- FeRh₄Si₂ (R3̄m, No. 166), (101̄1) surface plane, 6.9-Å-thick slab: HSE06 magnetic moment 0.67 μ_B/atom
- CeY₃S₆ (P2₁/m, No. 11), (010) surface plane, 3.9-Å-thick slab: r2SCAN magnetic moment 0.10 μ_B/atom
- Rb₂NaMnF₆ (I4/mmm, No. 139): HISS magnetic moment 0.40 μ_B/atom
- Fe₆Al₂B (P6̄2m, No. 189): MS-B86bl magnetic moment 1.48 μ_B/atom
- MnFe₂Al₃, (101) surface slab, around 8 Å thick, {310} surface in the parent cubic setting, substitutional In on the outermost Al sites: PBEsol (remark: doubtful) magnetic moment 0.84 μ_B/atom
- Ni8Sb (I4/mmm), (110) surface, 10.6 Å film: r2SCAN magnetic moment 0.40 μ_B/atom
- PrAlGe (I4₁md, No. 109): PBEsol magnetic moment 0.75 μ_B/atom; vs measured: saturation moment per atom 0.8167 μB (along c, 2 K, saturation magnetization)
- SmSeO₃Cl (Pnma, No. 62), (010) surface plane, 7.1-Å-thick slab: PBEsol magnetic moment 0.83 μ_B/atom
- RuCo₂Ni₂Al₅ (Cm, No. 8), (112̄0) surface plane, 6.1-Å-thick slab: PBEsol magnetic moment 0.00 μ_B/atom
- Hf₂Co₆B, (111) surface slab, ≈9-Å-thick layer with the outermost Co substituted by Ni, indices in the ordered crystal's lattice basis: PBEsol magnetic moment 0.08 μ_B/atom
- LaMn₂GeSi (I4mm, No. 107), (100) surface plane, 6.0-Å-thick slab: PBEsol magnetic moment 0.84 μ_B/atom
- SrCuCl₄ (I4/mcm, No. 140): vdW-DF2 magnetic moment 0.16 μ_B/atom